Computed values

Au2CrO2 (P-3m1) (on the lattice of Ag2CrO2) was studied in MACE-MPA-0 (machine-learned potential) (remark: without LO-TO splitting), where its highest-frequency Γ mode without LO–TO splitting equals 515 cm⁻¹.
Ga2Te5 (I4/m) (+2.4% shear strain between [001] and [110]) was studied in r²SCAN (remark: without LO-TO splitting), where its highest-frequency Γ mode without LO–TO splitting equals 233 cm⁻¹.
Within CHGNet 0.3.0 (machine-learned potential), RbNiSbF$_6$ (P3) (remark: without LO-TO splitting) is found to have a highest-frequency Γ mode without LO–TO splitting of 442 cm⁻¹.
Cs$_4$AgI$_3$ (Cmmm) (P = 2 GPa) was studied in r²SCAN (remark: without LO-TO splitting), where its highest-frequency Γ mode without LO–TO splitting equals 94 cm⁻¹.
Within r²SCAN, NaTl$_2$GaF$_6$ (P$\bar{3}$m1) (remark: without LO-TO splitting) is found to have a highest-frequency Γ mode without LO–TO splitting of 511 cm⁻¹.
Within GGA-PBEsol, Rb$_2$SiH$_6$ (Fm$\bar{3}$m) (remark: without LO-TO splitting) is found to have a highest-frequency Γ mode without LO–TO splitting of 1745 cm⁻¹. In the lab, Rb2SiH6 (Fm-3m) shows a highest zone-centre phonon of 1742 cm⁻¹ (powder, Raman).
Within PET-MAD-S 1.6 (machine-learned potential), Zr3Ga5 (Pmmm) (remark: without LO-TO splitting) is found to have a highest-frequency Γ mode without LO–TO splitting of 243 cm⁻¹.
HfSn2GeO8 (Imm2) was studied in PET-OMat-S+D3(BJ) (machine-learned potential) (remark: without LO-TO splitting), where its highest-frequency Γ mode without LO–TO splitting equals 777 cm⁻¹.
baria (P6$_3$/mmc) was studied in rigid-ion Morse (force field) (remark: without LO-TO splitting), where its highest-frequency Γ mode without LO–TO splitting equals 364 cm⁻¹. Experiment gives BaO (Fm-3m) a highest zone-centre phonon of 146 cm⁻¹ (infrared TO mode).
C40 tantalum disilicide was studied in PET-MAD-S 1.6 (machine-learned potential) (remark: without LO-TO splitting), where its highest-frequency Γ mode without LO–TO splitting equals 387 cm⁻¹.
Within r²SCAN, wurtzite indium monoarsenide (uniaxial strain ε = -0.8% along [0001]) (remark: without LO-TO splitting) is found to have a highest-frequency Γ mode without LO–TO splitting of 213 cm⁻¹. Experiment gives InAs (P63mc) a highest zone-centre phonon of 217.2 cm⁻¹ (nanostructure, 78 K, Raman scattering).
Fe2PtPd (P4/mmm) (+0.8% biaxial strain in the (001) plane) was studied in EAM (force field) (remark: without LO-TO splitting), where its highest-frequency Γ mode without LO–TO splitting equals 248 cm⁻¹.